Simulation summary

Q: What does PET-OMat-S (machine-learned potential) give for post-perovskite Fe2O3 (-1.2% equibiaxial strain in (010))?
A: The volume is 9.8 Å³/atom.
In the lab, unstrained Fe2O3 (R-3c) shows a volume of 10.06 Å³/atom (diffraction).

Task: estimate the r²SCAN result for Sn4CdSe2Te3 [R3m].
Answer: volume 29.5 Å³/atom

Q: What does BEEF-vdW give for Ni2B [I4/mcm]?
A: The volume is 8.9 Å³/atom.
Experimentally, it has a volume of 8.82 Å³/atom (diffraction).

Q: What does r²SCAN give for Fe3Co4Ga [P4/mmm]?
A: The volume is 11.5 Å³/atom.

Task: estimate the r²SCAN result for Ga6As3P2Sb [Cm] (uniaxial strain ∥ [001]: +1%).
Answer: volume 23.2 Å³/atom

Q: What does GGA-PBEsol give for Mg2Cd2TeSe3 [Fmm2]?
A: The volume is 28.6 Å³/atom.

Task: estimate the PET-OMat-S (machine-learned potential) result for NbCo3B2 [P6/mmm].
Answer: volume 9.9 Å³/atom

Task: estimate the r²SCAN result for Hf2TiPd4Bi4 [Pm].
Answer: volume 22.1 Å³/atom